compound, space group, case, method, result, experimental value
ordered W0.2Mo0.8, "I4/m, no. 87", under biaxial strain of +1.5% in the (100) plane, r2SCAN, density of states within about 0.2 eV of the Fermi level 0.529 states/eV per atom, -
orthorhombic GeS, "Pnma, no. 62", "ε_[010] = +2%, uniaxial", GW (G₀W₀@PBE), theoretical smallest direct gap 1.658 eV, "unstrained GeS (Pnma): smallest direct gap 1.7 eV (single crystal, 20 K, photoreflectance)"